Computed values

r²SCAN predicts that LiCu2PS4 (space group Pmn21, No. 31) has a cell volume per atom of 17.9 Å³/atom.
r²SCAN gives Ca9As2S6 (space group Pnma) a cell volume per atom of 24.8 Å³/atom.
r2SCANh predicts that Ti2Nb11B11O48 (space group C2) has a cell volume per atom of 9.0 Å³/atom.
GGA-PBEsol gives Ba2LaIn4B4N4 (space group P-6m2, No. 187) a cell volume per atom of 20.3 Å³/atom.
r²SCAN predicts that Cs4WAs2Se2 (space group Ccc2, No. 37) has a cell volume per atom of 42.6 Å³/atom.
r²SCAN predicts that B18C5N17 (space group I-4, No. 82) has a cell volume per atom of 5.9 Å³/atom.
r²SCAN gives HfSi2 (hafnium disilicide) (space group Cmcm, No. 63) a cell volume per atom of 17.0 Å³/atom.
r²SCAN gives Zr4SiCN4 (space group P3m1, No. 156) a cell volume per atom of 11.9 Å³/atom.
r²SCAN gives PdCu6Au5 (space group P4/mmm, No. 123) a cell volume per atom of 14.3 Å³/atom.
r2SCAN+U gives WO3 (tungsten trioxide) (space group Pmn21, No. 31) a cell volume per atom of 15.1 Å³/atom. In experiments on WO3 (P21/c), the volume is 13.22 Å³/atom (diffraction).
r2SCAN+rVV10 gives K3TlNbO3F3 (space group Amm2, No. 38) a cell volume per atom of 17.1 Å³/atom.
r²SCAN gives LiNbW3S8 (space group P63/mmc, No. 194) a cell volume per atom of 18.4 Å³/atom.
HSE06 gives Ca3Ga3Ge2TaO14 (space group P321, No. 150) a cell volume per atom of 12.8 Å³/atom.
r2SCAN+U+rVV10 gives HgCo3Si4O11Cl2 (space group Cm) a cell volume per atom of 13.1 Å³/atom.
r²SCAN gives Mg6ScZr5N12 (space group I-4m2, No. 119) a cell volume per atom of 11.4 Å³/atom.
r2SCAN+rVV10 predicts that Na2H3IO6 (space group R3, No. 146) has a cell volume per atom of 10.3 Å³/atom.
r2SCANh predicts that zinc-blende gallium nitride (space group F-43m, No. 216) has a cell volume per atom of 11.3 Å³/atom. In the lab, GaN (P63mc) shows a volume of 11.52 Å³/atom (diffraction).
r²SCAN predicts that La5CSb3 (space group P63/mcm) has a cell volume per atom of 29.7 Å³/atom.
r²SCAN predicts that Ti2CrTc3 (space group Cmmm, No. 65) has a cell volume per atom of 14.1 Å³/atom.
r²SCAN gives LiHf3N4 (space group Pm-3m, No. 221) a cell volume per atom of 11.0 Å³/atom.
r²SCAN predicts that Sc2MgZrAs4 (space group I4/mmm, No. 139) has a cell volume per atom of 20.7 Å³/atom.
vdW-DF-cx predicts that Rb2Na4Ba6Sr3Te12 (space group P4/mmm, No. 123) has a cell volume per atom of 38.7 Å³/atom.
r2SCAN+rVV10 predicts that AlMo3Si2ON8H3 (space group Cm, No. 8) has a cell volume per atom of 9.5 Å³/atom.
r2SCAN+U gives Na2Ni3O7 (space group P-1, No. 2) a cell volume per atom of 10.7 Å³/atom.
r2SCAN+rVV10 predicts that AgGaTeSe (space group I212121, No. 24) has a cell volume per atom of 27.2 Å³/atom.
r²SCAN predicts that KNa11BiNb3O16 (space group Cm, No. 8) has a cell volume per atom of 12.8 Å³/atom.
r2SCAN+rVV10 gives ordered CdTe0.25S1.75 (space group R3, No. 146) a cell volume per atom of 22.2 Å³/atom.
r2SCAN+rVV10 predicts that HfSnN2 (space group R3m, No. 160) has a cell volume per atom of 15.4 Å³/atom.
r2SCAN+rVV10 gives Cs2Sn2O3 (space group I213, No. 199) a cell volume per atom of 25.3 Å³/atom. Experiment gives Cs2Sn2O3 (Pnma) a volume of 26.63 Å³/atom (diffraction).
r²SCAN predicts that BaPdS (space group P213, No. 198) (treated as non-magnetic) has a cell volume per atom of 24.5 Å³/atom.
r²SCAN gives In2TiNb12O33 (space group Cmmm) a cell volume per atom of 14.9 Å³/atom.
r2SCAN+rVV10 predicts that Hf4Ge5Se5 (space group I4mm, No. 107) has a cell volume per atom of 19.8 Å³/atom.